Q: What does SevenNet-0 (machine-learned potential) give for SnSO5 (Pnma)?
A: The E_form is -1.30 eV atom⁻¹.

Task: estimate the EAM (force field) result for fcc Ti (+3% biaxial strain parallel to (110)).
Answer: volume 18.6 Å3/atom
As measured, unstrained Ti (P63/mmc) has a volume of 17.66 Å³/atom (diffraction).

Task: estimate the GGA-PBE result for Pt2MnGa (Fm-3m, #225).
Answer: density of electronic states g(E) within roughly 0.2 eV on either side of the Fermi level 0.517 states/eV per atom, Fermi velocity averaged over the Fermi surface 6.274 10⁵ m/s, DOS spin polarization near E_F -17.23 % and maximum local spin moment 3.751 μ_B

Q: What does GGA-PBEsol give for Si2N2O (Cmc21, #36) ((001)-plane biaxial strain: -2.4%, cell clamped out of plane) (remark: doubtful)?
A: The direction-averaged hole mass m_h (harmonic mean) is 2.774 m0.